According to DFT-r2SCAN, HfRu4Sn3 [I4/mmm] has a volume of 16 Å³/atom. At the DFT-r2SCAN level, K2MoO2(P2O7) [C2/c] shows a volume of 15 Å³/atom. As measured, K2MoO2(P2O7) (C2/c) has a volume of 15.22 Å³/atom (293 K, diffraction). At the r2SCAN+rVV10 level, CeAgSb2 [P4/nmm] shows a volume of 26 Å³/atom. Measurements on it find a volume of 25.53 Å³/atom (diffraction). According to DFT-r2SCAN, ScZnSi [P63/mmc] has a volume of 16 Å³/atom. According to r2SCAN+rVV10, InSnF3 [Cm] has a volume of 19 Å³/atom. According to DFT-r2SCAN, chalcomenite (CuSeO3·2H2O) has a volume of 10 Å³/atom. Experiment gives it a volume of 10.28 Å³/atom (diffraction). At the DFT-r2SCAN level, iron platinum (FePt) [Pmma] shows a volume of 14 Å³/atom. Experimentally, FePt (P4/mmm) has a volume of 13.80 Å³/atom (diffraction). At the r2SCAN+U+rVV10 level, C10H20MnO12 [P-1] shows a volume of 8 Å³/atom. As measured, it has a volume of 8.99 Å³/atom (293 K, diffraction). At the r2SCAN+rVV10 level, K2Na3GaBr6 [C2/m] shows a volume of 29 Å³/atom. At the r2SCAN+rVV10 level, C12H12Cl4CuN2 [P-1] shows a volume of 11 Å³/atom. When C12H12Cl4CuN2 (P-1) is measured, the volume is 11.58 Å³/atom (273 K, diffraction). At the DFT-r2SCAN level, Sc2AgAu2Zn3 [P-4m2] shows a volume of 17 Å³/atom. At the DFT-r2SCAN level, Na2CrNpSe4 [P2/m] shows a volume of 24 Å³/atom. At the DFT-r2SCAN level, YSc2Ag2 [Cmcm] shows a volume of 23 Å³/atom. At the r2SCAN+rVV10 level, Mn2HfTe4 [C2/m] shows a volume of 27 Å³/atom. According to DFT-r2SCAN, Y2Rh2CuSi3 [Amm2] has a volume of 17 Å³/atom. At the DFT-r2SCAN level, YSc2ZnO [P4/mmm] shows a volume of 18 Å³/atom. According to r2SCAN+U+rVV10, WBrCl3 [P-1] has a volume of 26 Å³/atom. At the r2SCAN+rVV10 level, metatelluric acid (H2TeO4) [Pc] shows a volume of 10 Å³/atom. According to DFT-r2SCAN, Er7Ni2Te2 [Imm2] has a volume of 25 Å³/atom. In experiments on it, the volume is 25.26 Å³/atom (110 K, diffraction). According to DFT-r2SCAN, MgZr4Cu [P4/mmm] has a volume of 21 Å³/atom. According to DFT-r2SCAN, BaZnZr2N4 [Cmcm] has a volume of 14 Å³/atom. According to r2SCAN+rVV10, Ag2Au3S3 [C2] has a volume of 22 Å³/atom. At the DFT-r2SCAN level, LaRu4P3 [P4/mmm] shows a volume of 16 Å³/atom. At the DFT-r2SCAN level, La5In3 [I4/mcm] shows a volume of 33 Å³/atom.